[GGA-PBEsol] tetragonal Cu3 Mn2 (I4/mmm), uniaxial [100] strain of +0.5%: atomic volume = 12.3 Å3/atom
[rigid-ion Morse (force field)] orthorhombic ordered Sn₀.₂₅Si₀.₇₅O₂ (Immm), biaxially strained by -1.5% in the (010) plane: atomic volume = 9.1 Å3/atom
[PET-OMat-S (machine-learned potential)] tetragonal Co2 Nb1 Pt1 (P4/mmm), uniaxial [110] strain of +1%: atomic volume = 13.5 Å3/atom
[GFN1-xTB (tight binding)] rhombohedral ordered Ga₀.₅Al₀.₅P (R3m): atomic volume = 21.9 Å3/atom
[GGA-PBE] orthorhombic S4 Sn1 Ti1 (Imma), biaxially strained by -0.75% in the (100) plane: atomic volume = 22.2 Å3/atom
[SevenNet-l3i5 (machine-learned potential)] rhombohedral Pb1 Si1 Sn2 (R3m): atomic volume = 34.3 Å3/atom
[r2SCAN meta-GGA] rhombohedral Ge7 Se1 Te6 (R3), biaxially strained by -2.4% in the (0001) plane: atomic volume = 27.1 Å3/atom
[rVV10] Ag (C2/m), -2.4% biaxial strain in the (001) plane: atomic volume = 17.9 Å3/atom; vs experiment: unstrained Ag (Fm-3m): volume = 17.06 Å³/atom (diffraction)
[DFT-LDA] orthorhombic ordered Mg₀.₅Zn₀.₅O (Pmn2₁): atomic volume = 11.6 Å3/atom
[PET-OMat-S (machine-learned potential)] tetragonal Au1 Fe1 In1 Zr1 (P4mm): atomic volume = 18.7 Å3/atom
[GGA-PBEsol] cubic ordered Ba₀.₅Sr₀.₅ZrO₃ (Fm3̄m): atomic volume = 14.4 Å3/atom
[GGA-PBE] trigonal In3 N1 P2 (P3m1): atomic volume = 22.7 Å3/atom
[MACE-MPA-0+D3(BJ) (machine-learned potential)] rock-salt AgCl (Fm-3m): atomic volume = 21.1 Å3/atom; vs experiment: volume = 21.33 Å³/atom (diffraction)
[SevenNet-0 (machine-learned potential)] rhombohedral C1 Ge1 Sn2 (R3m), biaxially strained by -1.5% in the (101̄0) plane: atomic volume = 21.3 Å3/atom
[PET-MAD-S 1.6 (machine-learned potential)] BC8 tin: atomic volume = 32.2 Å3/atom; vs experiment: Sn (I41/amd): volume = 27.06 Å³/atom (298 K, diffraction)
[PET-OMAD-S (machine-learned potential)] In2B2PSb3 (P3m1): atomic volume = 23.1 Å3/atom
[GGA-PBE] BeNi (Pm-3m): atomic volume = 8.9 Å3/atom
[r2SCAN meta-GGA] tetragonal Pb3 S1 Te2 (I4/mmm), biaxially strained by +0.8% in the (001) plane: atomic volume = 32.8 Å3/atom
[GFN1-xTB (tight binding)] IrNi3Si4 (Cc), -0.8% uniaxial strain along [001]: atomic volume = 14.2 Å3/atom
[MACE-MPA-0 (machine-learned potential)] orthorhombic Al2 Au1 In1 P4 (Pmm2): atomic volume = 22.2 Å3/atom
[MACE-MPA-0 (machine-learned potential)] rhombohedral Li7 O6 Ta1 (R3): atomic volume = 9.6 Å3/atom
[GGA-PBE] TaFe2 (Fd-3m) (remark: doubtful): atomic volume = 13.2 Å3/atom
[PBE+D3(BJ)] L12 Ag₃In, biaxially strained by -0.8% in the (111) plane: atomic volume = 17.9 Å3/atom; vs experiment: unstrained Ag3In (Pm-3m): volume = 17.79 Å³/atom (diffraction)
[SCAN] hexagonal C2 Si1 Ti1 (P6₃mc): atomic volume = 11.7 Å3/atom